Calculated properties

KPb2PBr2 in P-6m2 (at p = 2 GPa) was studied in DFT (PBEsol), where its volume per atom equals 28.6 Å³ per atom.
Within DFT (PBEsol), GaAlAsSb in R3m is found to have a volume per atom of 26.0 Å³ per atom.
GeNbAsO6 in P312 was studied in SCAN, where its volume per atom equals 12.2 Å³ per atom.
Experiment gives unstrained ZrSi2 (Cmcm) a volume of 16.79 Å³/atom (diffraction). Within vdW-DF2, ZrSi2 in Cmcm (ε_biax = +1% in the (001) plane) is found to have a volume per atom of 18.4 Å³ per atom.
SnCO4 in P21 was studied in DFT (PBEsol), where its volume per atom equals 11.4 Å³ per atom.
Within PET-OMat-S (machine-learned potential), Sr2CrVO6 in Fm-3m is found to have a volume per atom of 11.9 Å³ per atom.
In the lab, CuCl (P63mc) shows a volume of 21.25 Å³/atom (diffraction). Within PET-MAD-S 1.6 (machine-learned potential), CuCl in I41/amd is found to have a volume per atom of 20.8 Å³ per atom.
As measured, TmCoO3 (Pnma) has a volume of 10.13 Å³/atom (diffraction). TmCoO3 in Pnma was studied in PBE+U, where its volume per atom equals 10.2 Å³ per atom.
Within SCAN, TaNbAsP in Imm2 (ε_biax = -2.4% in the (010) plane) is found to have a volume per atom of 16.0 Å³ per atom.
Within PET-OMat-S (machine-learned potential), zinc blende GaBi in F-43m (-1.6% uniaxial strain parallel to [001]) is found to have a volume per atom of 33.7 Å³ per atom.
Within DFT (PBEsol), Cd2PbGeO6 in R3 is found to have a volume per atom of 12.1 Å³ per atom.
Within r2SCAN meta-GGA, RbCa4AsO3 in P-6m2 (+1.6% uniaxial strain parallel to [0001]) is found to have a volume per atom of 24.8 Å³ per atom.
Measurements on Sn (I41/amd) find a volume of 27.06 Å³/atom (298 K, diffraction). Within vdW-DF-cx, Sn in P63/mmc is found to have a volume per atom of 35.9 Å³ per atom.
As measured, ZrN (Fm-3m) has a volume of 11.99 Å³/atom (diffraction). ZrN in P63/mmc was studied in AM05, where its volume per atom equals 11.7 Å³ per atom.
Within DFT (PBE), Ba7CaPb8O24 in Pm-3m is found to have a volume per atom of 16.3 Å³ per atom.
CuPt-ordered AlGaAs2 in R3m was studied in PET-OMat-S (machine-learned potential), where its volume per atom equals 23.7 Å³ per atom.